DFT results

Calculations on MnNi₆Al [P4/mmm, tetragonal] with r2SCAN yield a max. atomic moment of 3.53 Bohr magnetons, a μ0M of 0.85 T, a magnitude of the spin polarization at the Fermi level of 22 % and an energy of the lowest non-ferromagnetic order relative to the ferromagnetic state of 26 meV per magnetic atom. When Mn0.5Al0.5Ni3 (alloy, Pm-3m) is measured, the saturation moment per atom is 0.465 μB (Spontaneous magnetisation extrapolated to 0 K).

With r2SCAN+U, we obtain for Ca3LaCr2Ti2O12 [P1] a max. atomic moment of 2.25 Bohr magnetons, a μ0M of 0.00 T and an energy of the lowest non-ferromagnetic order relative to the ferromagnetic state of -11 meV per magnetic atom.

Calculations on SnV₂O₆ [P-31m, trigonal] with r2SCAN yield a max. atomic moment of 0.77 Bohr magnetons, a μ0M of 0.25 T, a magnitude of the spin polarization at the Fermi level of 100 % and an energy of the lowest non-ferromagnetic order relative to the ferromagnetic state of 19 meV per magnetic atom.

Calculations on Mn₂Al₃ [P4₁32, cubic] with r2SCAN yield a max. atomic moment of 2.67 Bohr magnetons, a μ0M of 0.00 T, a magnitude of the spin polarization at the Fermi level of 0.00 % and an energy of the lowest non-ferromagnetic order relative to the ferromagnetic state of -131 meV per magnetic atom.

Calculations on shandite Co₃Sn₂S₂ with r2SCAN (remark: the magnetic order is undecided) yield a max. atomic moment of 0.44 Bohr magnetons, a μ0M of 0.11 T, a magnitude of the spin polarization at the Fermi level of 100 % and an energy of the lowest non-ferromagnetic order relative to the ferromagnetic state of 4 meV per magnetic atom. Experimentally, it has an ordered moment of 0.3 μB (rhombohedral shandite, for Co, earlier transport measurements as cited) and a net moment of 0.129 μB/atom (roughly, at 2 K, by SQUID magnetometry, on a single crystal).

With HSE06, we obtain for γ-Co₂SiO₄ (remark: the magnetic order is undecided) a max. atomic moment of 2.64 Bohr magnetons, a μ0M of 1.04 T and an energy of the lowest non-ferromagnetic order relative to the ferromagnetic state of 28 meV per magnetic atom. As measured, Co2SiO4 (olivine, Pnma) has an ordered moment of 3.37 μB (single crystal, for Co, 2.5 K, Co2 site (x,1/4,z), total moment, single-crystal neutron diffraction).

Calculations on Co₅SiB₂ [I4/mcm, tetragonal] with r2SCAN (remark: the magnetic order is undecided) yield a max. atomic moment of 1.25 Bohr magnetons, a μ0M of 0.86 T, a magnitude of the spin polarization at the Fermi level of 3 % and an energy of the lowest non-ferromagnetic order relative to the ferromagnetic state of 2 meV per magnetic atom.

With r2SCAN+U, we obtain for CaFe₃Si₄O₁₂ [C2, monoclinic] a max. atomic moment of 3.51 Bohr magnetons, a μ0M of 0.00 T and an energy of the lowest non-ferromagnetic order relative to the ferromagnetic state of -1 meV per magnetic atom.

Calculations on Mn₃O₄ [I4₁/amd, tetragonal] with HSE06 yield a max. atomic moment of 4.05 Bohr magnetons, a μ0M of 0.00 T and an energy of the lowest non-ferromagnetic order relative to the ferromagnetic state of -63 meV per magnetic atom. In the lab, it shows an ordered moment of 3.17 μB (hausmannite, for Mn, 29 K, octahedral B' site) and a saturation magnetisation of 0.274 T (body-centred tetragonal, 0 K).

With r2SCAN, we obtain for VTcGa [P4/mmm] a max. atomic moment of 2.07 Bohr magnetons, a μ0M of 0.00 T, a magnitude of the spin polarization at the Fermi level of 0.00 % and an energy of the lowest non-ferromagnetic order relative to the ferromagnetic state of -129 meV per magnetic atom.

Calculations on Ba₃Mn₂RuO₉ [R3m, rhombohedral] with r2SCAN+U yield a max. atomic moment of 2.57 Bohr magnetons and a μ0M of 0.00 T.

Calculations on LiMnH₃ [Pmmn, orthorhombic] with r2SCAN (remark: the magnetic order is undecided) yield a max. atomic moment of 2.50 Bohr magnetons, a μ0M of 0.98 T, a magnitude of the spin polarization at the Fermi level of 76 % and an energy of the lowest non-ferromagnetic order relative to the ferromagnetic state of 3 meV per magnetic atom.

Calculations on Mn₂₄Al₅ [I-43m, cubic] with r2SCAN yield a max. atomic moment of 3.40 Bohr magnetons, a μ0M of 0.00 T and a magnitude of the spin polarization at the Fermi level of 0.00 %.

Calculations on AlB2-type MnB₂ with r2SCAN yield a max. atomic moment of 2.90 Bohr magnetons, a μ0M of 0.00 T, a magnitude of the spin polarization at the Fermi level of 0.00 % and an energy of the lowest non-ferromagnetic order relative to the ferromagnetic state of -212 meV per magnetic atom. Experimentally, it has an ordered moment of 2.6 μB (powder, for Mn, neutron diffraction) and a saturation moment per atom of 0.0633 μB (AlB2 type).

With r2SCAN+rVV10, we obtain for La₃SnSi [Cmcm, orthorhombic] a max. atomic moment of 0.24 Bohr magnetons, a μ0M of 0.00 T, a magnitude of the spin polarization at the Fermi level of 0.00 % and an energy of the lowest non-ferromagnetic order relative to the ferromagnetic state of -10 meV per magnetic atom.

With r2SCAN+U, we obtain for MnSn(PO₄)₂ [P2₁/m, monoclinic] a max. atomic moment of 4.17 Bohr magnetons, a μ0M of 0.00 T and an energy of the lowest non-ferromagnetic order relative to the ferromagnetic state of -3 meV per magnetic atom.